First-principles data

GGA-PBEsol predicts that tetragonal ZnTeO4 in P4/m, no. 83 has a theoretical smallest direct gap of 0.81 eV. HSE gives Zn8Te2Se5S in P3m1 a theoretical smallest direct gap of 1.30 eV and a theoretical band gap including spin-orbit coupling of 0.99 eV. r²SCAN gives monoclinic ordered Sn0.75Ge0.25MoO4 in Pm, no. 6 a theoretical smallest direct gap of 2.69 eV. HSE predicts that monoclinic Ge5O8 in P21/c, no. 14 has a theoretical smallest direct gap of 3.41 eV. HSE gives monoclinic ordered Hf0.5Zr0.5O2 in C2/m, no. 12 a theoretical smallest direct gap of 6.43 eV. HSE gives SrSeO3 in Pnma a theoretical smallest direct gap of 5.76 eV. HSE predicts that SrGeOSe2 in P212121 has a theoretical smallest direct gap of 3.39 eV. As measured, SrGeOSe2 (P212121) has a band gap of 3.16 eV (UV-vis diffuse reflectance). r²SCAN predicts that trigonal Cu2Ge3Te2I4 in P-3m1, no. 164 has a theoretical smallest direct gap of 0.78 eV. r²SCAN gives ZrPtGe in F-43m a theoretical smallest direct gap of 2.15 eV. HSE predicts that orthorhombic RuOsTe4 in P21212, no. 18 has a theoretical smallest direct gap of 1.66 eV and a theoretical band gap including spin-orbit coupling of 1.05 eV. HSE gives tetragonal Li2ZnSe2 in P-4m2, no. 115 a theoretical smallest direct gap of 2.99 eV and a theoretical band gap including spin-orbit coupling of 2.86 eV. HSE gives monoclinic Na5Nd4Au(BO3)6 in Cm, no. 8 (remark: 4f levels left out) a theoretical smallest direct gap of 4.90 eV. HSE predicts that rhombohedral K6PdI4 in R-3c, no. 167 has a theoretical smallest direct gap of 1.74 eV and a theoretical band gap including spin-orbit coupling of 1.73 eV. HSE predicts that MgScInS4 in P4122 has a theoretical smallest direct gap of 3.13 eV and a theoretical band gap including spin-orbit coupling of 3.13 eV. HSE gives Sr3In2O6 in R-3c a theoretical smallest direct gap of 4.16 eV and a theoretical band gap including spin-orbit coupling of 3.89 eV. HSE predicts that RbNa3O2 in R-3m has a theoretical smallest direct gap of 2.32 eV. HSE gives cubic Ag6Al8S15 in F23, no. 196 a theoretical smallest direct gap of 2.51 eV. r²SCAN predicts that triclinic MnGaO3 in P-1, no. 2 has a theoretical smallest direct gap of 1.65 eV. HSE gives CsZnScSe3 in Cmcm a theoretical smallest direct gap of 2.72 eV, a crystallographic density Dx of 4.65 g/cm^3 and an E_compound − E_competing phases of -20 meV per atom. HSE predicts that rhombohedral BaNi4O8 in R-3m, no. 166 has a theoretical smallest direct gap of 1.68 eV, a crystallographic density Dx of 4.73 g/cm^3 and an E_compound − E_competing phases of 105 meV per atom. HSE gives rhombohedral ordered Hg0.75Zn0.25F in R-3, no. 148 a theoretical smallest direct gap of 2.36 eV. HSE predicts that monoclinic CaGe2O5 in C2/c, no. 15 has a theoretical smallest direct gap of 4.35 eV. HSE predicts that tetragonal CsGaSb4Si2Se12 in I-42d, no. 122 has a theoretical smallest direct gap of 2.99 eV and a theoretical band gap including spin-orbit coupling of 2.86 eV. HSE predicts that Ba3Sn2Te6 in R-3c has a theoretical smallest direct gap of 1.77 eV, a theoretical band gap including spin-orbit coupling of 1.43 eV, a crystallographic density Dx of 4.99 g/cm^3 and an E_compound − E_competing phases of 62 meV per atom.